{"compound": "SrInAsO", "space_group": "P6_3mc, hexagonal", "method": "r2SCAN+SOC", "r2SCAN gap with the coupling [eV]": 1.31}
{"compound": "Na2Mo4O13", "space_group": "P-1", "method": "r2SCAN+SOC", "r2SCAN gap with the coupling [eV]": 2.39}
{"compound": "AlTaO4", "space_group": "I4_1/a, tetragonal", "method": "r2SCAN+SOC", "r2SCAN gap with the coupling [eV]": 4.12}
{"compound": "Rb6GeCl8", "space_group": "R-3, rhombohedral", "method": "r2SCAN+SOC", "r2SCAN gap with the coupling [eV]": 4.37}
{"compound": "Li2O2", "space_group": "C2/m, monoclinic", "method": "r2SCAN+SOC", "r2SCAN gap with the coupling [eV]": 3.28, "expt.": "Li2O2 (P63/mmc): optical gap 3.0 eV (powder, 295 K, UV/Vis diffuse reflectance)"}
{"compound": "CsNa2Cd2F7", "space_group": "I4/mmm", "method": "r2SCAN+SOC", "r2SCAN gap with the coupling [eV]": 4.22}
{"compound": "InB3O6", "space_group": "Ibam, orthorhombic", "method": "r2SCAN+SOC", "r2SCAN gap with the coupling [eV]": 3.08}
{"compound": "CsPdHBr6", "space_group": "P-1, triclinic", "method": "r2SCAN+SOC", "r2SCAN gap with the coupling [eV]": 0.70}
{"compound": "Cs2SrZn2Se4", "space_group": "C2/m, monoclinic", "method": "r2SCAN+SOC", "r2SCAN gap with the coupling [eV]": 2.33}
{"compound": "Cu15Nb2V3Se20", "space_group": "P-42m", "method": "r2SCAN+SOC", "r2SCAN gap with the coupling [eV]": 1.01}
{"compound": "Rb2SeS3", "space_group": "C2/c", "method": "r2SCAN+SOC", "r2SCAN gap with the coupling [eV]": 1.20}
{"compound": "ZnScInTe3", "space_group": "Cmcm, orthorhombic", "method": "r2SCAN+SOC", "r2SCAN gap with the coupling [eV]": 0.71}
{"compound": "α-AlF3", "space_group": "R-3c", "method": "r2SCAN+SOC", "r2SCAN gap with the coupling [eV]": 9.07, "expt.": "band gap 11.0 eV (approximate value)"}
{"compound": "Cs3Ga2F9", "space_group": "P63/mmc", "method": "r2SCAN+SOC", "r2SCAN gap with the coupling [eV]": 7.01}
{"compound": "K2PtTe2", "space_group": "Immm, orthorhombic", "method": "r2SCAN+SOC", "r2SCAN gap with the coupling [eV]": 0.98}
{"compound": "KSiSe3", "space_group": "P-1, triclinic", "method": "r2SCAN+SOC", "r2SCAN gap with the coupling [eV]": 1.81}